LDA run on ZrTi4Nb3N8 (R3m), under 10 GPa pressure finished: lattice constant a = 2.994 Å, c = 59.19 Å, D_calc = 7.301 g/cc, average nearest-neighbor distance ⟨d_NN⟩ = 2.102 Å
PBEsol run on Pd2NiPtGe4 (Pm) finished: lattice constant a = 5.611 Å, b-axis length = 3.584 Å, c = 6.076 Å, D_calc = 10.29 g/cc, average nearest-neighbor distance ⟨d_NN⟩ = 2.437 Å, conventional unit cell angle β = 90.06 °
PBE run on tetragonal SrZrO3 (I4/mcm), -3% strain applied along the [110] axis finished: lattice constant a = 5.737 Å, c = 8.455 Å, D_calc = 5.419 g/cc, average nearest-neighbor distance ⟨d_NN⟩ = 2.191 Å, shortest O–neighbor distance in the first coordination shell = 2.062 Å, maximum first-shell bond length around oxygen = 2.118 Å [measured: unstrained SrZrO3 (tetragonal perovskite, I4/mcm): density 5.3 g/cm³ (1173 K, theoretical density); unstrained SrZrO3 (tetragonal, I4/mcm): a = 5.85, c = 8.295 Å (high-temperature form, above 900 C)]
PBE run on Hf3NbO8 (Amm2) finished: lattice constant a = 3.596 Å, b-axis length = 7.190 Å, c = 10.45 Å, D_calc = 9.294 g/cc, average nearest-neighbor distance ⟨d_NN⟩ = 2.054 Å, shortest O–neighbor distance in the first coordination shell = 2.023 Å
rev-vdW-DF2 run on ordered Sn0.5Ge0.5O (Cmc21) finished: lattice constant a = 4.700 Å, b-axis length = 4.902 Å, c = 11.45 Å, D_calc = 5.621 g/cc, average nearest-neighbor distance ⟨d_NN⟩ = 1.985 Å
PBEsol run on Sn2P (I41/amd), +1.5% biaxial strain parallel to (001) finished: lattice constant a = 5.565 Å, c = 8.994 Å, D_calc = 6.401 g/cc, average nearest-neighbor distance ⟨d_NN⟩ = 2.729 Å, shortest Sn–neighbor distance in the first coordination shell = 2.729 Å, maximum first-shell bond length around tin = 3.066 Å
PBEsol run on Fe5Co4Pd (P4/m) finished: lattice constant a = 6.373 Å, c = 2.819 Å, D_calc = 9.012 g/cc, average nearest-neighbor distance ⟨d_NN⟩ = 2.435 Å
PBE run on Rb6BiAs (P4/mmm), under 6 GPa pressure finished: lattice constant a = 5.669 Å, c = 8.125 Å, D_calc = 5.066 g/cc, average nearest-neighbor distance ⟨d_NN⟩ = 3.458 Å, shortest Rb–neighbor distance in the first coordination shell = 3.427 Å, maximum first-shell bond length around rubidium = 4.273 Å
r2SCAN run on MgSiO3 (Cm), under 5 GPa pressure finished: lattice constant a = 11.80 Å, b-axis length = 2.790 Å, c = 5.952 Å, D_calc = 3.538 g/cc, average nearest-neighbor distance ⟨d_NN⟩ = 1.729 Å, shortest Si–neighbor distance in the first coordination shell = 1.608 Å [measured: MgSiO3 (enstatite, Pbca) at ambient pressure: density 3.18 g/cm³]
PBEsol run on CaMgAsI (Pmm2), +1.5% biaxial strain in the (001) plane finished: lattice constant a = 4.566 Å, b-axis length = 4.784 Å, c = 6.603 Å, D_calc = 3.065 g/cc, average nearest-neighbor distance ⟨d_NN⟩ = 2.731 Å, shortest I–neighbor distance in the first coordination shell = 3.066 Å
PBE run on Pb2ZrTiO6 (P4/mmm) finished: lattice constant a = 4.101 Å, c = 8.114 Å, D_calc = 7.903 g/cc, average nearest-neighbor distance ⟨d_NN⟩ = 2.163 Å
PBE run on CdHgZn2Te4 (Cm), +2% strain applied along the [010] axis finished: lattice constant a = 16.69 Å, b-axis length = 4.606 Å, c = 7.781 Å, D_calc = 5.969 g/cc, average nearest-neighbor distance ⟨d_NN⟩ = 2.734 Å, shortest Cd–neighbor distance in the first coordination shell = 2.846 Å
PBE run on SnGeSi2O8 (Pm), -2% biaxial strain parallel to (010) finished: lattice constant a = 4.327 Å, b-axis length = 2.932 Å, c = 8.805 Å, D_calc = 5.581 g/cc, average nearest-neighbor distance ⟨d_NN⟩ = 1.832 Å, shortest O–neighbor distance in the first coordination shell = 1.766 Å
PBEsol run on Tl2Ge2Cl3Br3 (P-4m2) finished: lattice constant a = 5.258 Å, c = 10.52 Å, D_calc = 5.137 g/cc, average nearest-neighbor distance ⟨d_NN⟩ = 2.820 Å, shortest Cl–neighbor distance in the first coordination shell = 2.535 Å, maximum first-shell bond length around chlorine = 2.629 Å
rev-vdW-DF2 run on ZrI4 (P-43m) finished: lattice constant a = 6.145 Å, D_calc = 4.285 g/cc, average nearest-neighbor distance ⟨d_NN⟩ = 2.692 Å, shortest Zr–neighbor distance in the first coordination shell = 2.692 Å, maximum first-shell bond length around zirconium = 2.692 Å [measured: ZrI4 (α, orthorhombic): density 4.85 g/cm³]
PBEsol run on LaZn2Pt3 (Cmmm), +1.6% strain applied along the [010] axis finished: lattice constant a = 5.219 Å, b-axis length = 9.506 Å, c = 4.304 Å, D_calc = 13.30 g/cc, average nearest-neighbor distance ⟨d_NN⟩ = 2.695 Å, shortest Pt–neighbor distance in the first coordination shell = 2.604 Å
PBEsol run on double perovskite Cs2NaYF6 finished: lattice constant a = 8.996 Å, D_calc = 4.486 g/cc, average nearest-neighbor distance ⟨d_NN⟩ = 2.385 Å [measured: a = 9.057 Å (powder X-ray diffraction)]
PBEsol run on InGa4As2Sb3 (R3m), +3% biaxial strain parallel to (0001) finished: lattice constant a = 4.387 Å, c = 51.39 Å, D_calc = 5.285 g/cc, average nearest-neighbor distance ⟨d_NN⟩ = 2.575 Å, shortest In–neighbor distance in the first coordination shell = 2.670 Å, maximum first-shell bond length around indium = 2.827 Å
r2SCAN run on In3Al3AsSb5 (Pmm2) finished: lattice constant a = 4.436 Å, b-axis length = 4.451 Å, c = 18.83 Å, D_calc = 4.954 g/cc, average nearest-neighbor distance ⟨d_NN⟩ = 2.680 Å, shortest Sb–neighbor distance in the first coordination shell = 2.674 Å
PBE+D3(BJ) run on Ge2CO2 (I-4m2), -0.5% biaxial strain parallel to (001) finished: lattice constant a = 3.115 Å, c = 12.50 Å, D_calc = 5.182 g/cc, average nearest-neighbor distance ⟨d_NN⟩ = 1.843 Å, shortest Ge–neighbor distance in the first coordination shell = 1.820 Å, maximum first-shell bond length around germanium = 1.938 Å
PBEsol run on Cu4BN2Cl (P4/mmm) finished: lattice constant a = 3.922 Å, c = 6.140 Å, D_calc = 5.776 g/cc, average nearest-neighbor distance ⟨d_NN⟩ = 1.863 Å
r2SCAN+D3(BJ) run on SnSSe (P3m1), -1.2% biaxial strain parallel to (0001) finished: lattice constant a = 3.698 Å, c = 30.70 Å, D_calc = 5.247 g/cc, average nearest-neighbor distance ⟨d_NN⟩ = 2.620 Å, shortest Sn–neighbor distance in the first coordination shell = 2.580 Å, maximum first-shell bond length around tin = 2.677 Å
PBE run on ordered Ga0.25Al0.75N (Pmm2) finished: lattice constant a = 3.139 Å, b-axis length = 6.278 Å, c = 4.434 Å, D_calc = 3.928 g/cc, average nearest-neighbor distance ⟨d_NN⟩ = 1.910 Å
PBE run on ordered ZnSe0.4Te0.6 (I-4m2) finished: lattice constant a = 4.256 Å, c = 29.91 Å, D_calc = 5.319 g/cc, average nearest-neighbor distance ⟨d_NN⟩ = 2.578 Å, shortest Se–neighbor distance in the first coordination shell = 2.530 Å, maximum first-shell bond length around selenium = 2.530 Å